Simulation summary

At the TM level, orthorhombic Nb5Mo (Cmmm, orthorhombic) (uniaxial [010] strain of -1.2%) shows a calculated band-gap energy of 0.0 eV.
According to HSE12+SOC, tetragonal Hf2Sn (I4/mcm, tetragonal) has a calculated band-gap energy of 0.0 eV.
At the HSEsol level, tetragonal CrAu8 (I4/mmm, tetragonal) shows a calculated band-gap energy of 0.0 eV.
At the mBJ level, GaAl2N3 (P3m1) (+1% biaxial strain in the (0001) plane) shows a calculated band-gap energy of 4.0 eV. Experimentally, GaAl2N3 (alloy, P63mc) has a band gap of 4.87 eV (film, optical transmittance and reflectance).
At the HSE06 level, ZrMo2O8 (C2/c) (-1.6% uniaxial strain along [010]) shows a calculated band-gap energy of 4.4 eV.
According to HSE06, trigonal SnZnS2 (P-3m1, trigonal) has a calculated band-gap energy of 0.0 eV.
According to BEEF-vdW, rhombohedral RbNaBr2 (R-3m, rhombohedral) has a calculated band-gap energy of 4.1 eV.
At the LDA (VWN) level, tetragonal CaSnS2 (P4/mmm, tetragonal) shows a calculated band-gap energy of 0.0 eV.
According to r2SCAN, monoclinic Ba3Rh6ZnCd2 (C2/m, monoclinic) has a calculated band-gap energy of 0.0 eV.
According to rVV10+SOC, orthorhombic CsRbLi4As2 (Pmm2, orthorhombic) has a calculated band-gap energy of 0.5 eV.
At the HSE06 level, monoclinic Sn2PbGeSe2Te2 (Pm, monoclinic) (under biaxial strain of -1.6% in the (001) plane) shows a calculated band-gap energy of 0.2 eV.
At the r²SCAN0 level, monoclinic Zn2Cd2STe3 (C2, monoclinic) shows a calculated band-gap energy of 2.6 eV.
According to AM05, Pb4SSe2Te (P4/mmm) (+1% biaxial strain in the (001) plane, other dimensions held) (remark: doubtful: the gap is so narrow that the bands may be crossed or inverted) has a calculated band-gap energy of 0.1 eV.
At the HISS+SOC level, Ge4SSe7 (P3m1) (on the lattice of Sn4SSe7) shows a calculated band-gap energy of 0.0 eV.
At the HSE03+SOC level, tetragonal AgAu (P4/nmm, tetragonal) shows a calculated band-gap energy of 0.0 eV.
According to r²SCAN+rVV10, ZrV2CN2 (Imm2) has a calculated band-gap energy of 0.0 eV.
According to WC, Al3NP2 (P3m1) (-3% biaxial strain in the (0001) plane) has a calculated band-gap energy of 0.0 eV.
At the HSE06 level, tetragonal Ag4CuAu3As4 (I-42m, tetragonal) shows a calculated band-gap energy of 0.0 eV.
At the revPBE0+SOC level, trigonal Cs2HfF6 (P-3m1, trigonal) shows a calculated band-gap energy of 10.0 eV.
At the GLLB-SC level, monoclinic ZnPb5Se6 (C2/m, monoclinic) (using the CdPb5Se6 cell parameters) shows a calculated band-gap energy of 1.5 eV.
According to SCAN0, InGaPSb (Pmm2) (-1.5% uniaxial strain along [100]) has a calculated band-gap energy of 1.3 eV.
According to HSE06, monoclinic Mg3Al3Sb3SO2 (Cm, monoclinic) (using the Cd3Al3Sb3SO2 cell parameters) has a calculated band-gap energy of 0.5 eV.
At the BLYP level, rhombohedral CaYSeS (R3m, rhombohedral) shows a calculated band-gap energy of 0.0 eV.
According to MVS, CuAgHgSnSe2Te2 (C2) (+1.6% biaxial strain in the (010) plane) has a calculated band-gap energy of 0.4 eV.